DFT results

r2SCAN predicts that MnTa4S8 (#194) has an E_form of -1.27 eV atom⁻¹. r²SCAN+rVV10 gives a random substitutional alloy of Cd0.1Zn0.9SnAs2 (#122) an E_form of -0.24 eV atom⁻¹. r2SCAN gives a random substitutional alloy of Fe0.75Sn0.25Pt3 (#221) an E_form of -0.31 eV atom⁻¹. r²SCAN+rVV10 predicts that a random substitutional alloy of AgIn0.375Ga0.625Se2 (#122) has an E_form of -0.51 eV atom⁻¹. r2SCAN predicts that cupromolybdite (Cu3Mo2O9) has an E_form of -1.51 eV atom⁻¹. r2SCAN gives Bi2NiO6 (#136) an E_form of -0.98 eV atom⁻¹. r²SCAN+rVV10 predicts that La2Rh (#164) has an E_form of -0.52 eV atom⁻¹. r2SCAN predicts that a random substitutional alloy of Zr0.938Mn0.062O2 (#14) has an E_form of -3.61 eV atom⁻¹. r²SCAN+U gives monoclinic Ba2CoSi2O7 an E_form of -3.00 eV atom⁻¹. r2SCAN gives V3Te (#223) an E_form of -0.19 eV atom⁻¹. r2SCAN gives MoAl5 (#167) an E_form of -0.26 eV atom⁻¹. r2SCAN predicts that a random substitutional alloy of BaTi0.619Sn0.381O3 (#221) has an E_form of -3.05 eV atom⁻¹. r²SCAN+rVV10 predicts that alpha-MoO3 (#62) has an E_form of -2.07 eV atom⁻¹. When it is measured, the formation enthalpy is -744.5 kJ/mol (powder, combustion calorimetry). r2SCAN gives SrBi2O6 (#193) an E_form of -1.48 eV atom⁻¹. r²SCAN+rVV10 gives AgSbSCl2 (#63) an E_form of -0.68 eV atom⁻¹. r2SCAN gives a random substitutional alloy of Cu0.625Ag0.375AlSe2 (#122) an E_form of -0.74 eV atom⁻¹.